Computed values

tetragonal PbBa3Cl4F4 in #99 was studied in r2SCAN meta-GGA, where its volume per atom equals 23 A^3/atom.
Within r²SCAN+rVV10, trigonal SnCs3Ge2Cl9 in #164 is found to have a volume per atom of 30 A^3/atom.
Experimentally, C3H3CuN2 (P21/c) has a volume of 13.32 Å³/atom (120 K, diffraction). Within r²SCAN+rVV10, C3H3CuN2 in P21/c is found to have a volume per atom of 12 A^3/atom.
monoclinic ScLiI4 in #12 was studied in r²SCAN+rVV10, where its volume per atom equals 34 A^3/atom.
Within r2SCAN meta-GGA, Ca2Rh2Cd in Immm is found to have a volume per atom of 22 A^3/atom.
Within r2SCAN meta-GGA, tetragonal Pd5YSb in #123 is found to have a volume per atom of 18 A^3/atom.
orthorhombic Zn3PdBa in #63 was studied in r2SCAN meta-GGA, where its volume per atom equals 21 A^3/atom.
monoclinic ErPrNa2Se4 in #10 was studied in r²SCAN+rVV10, where its volume per atom equals 26 A^3/atom.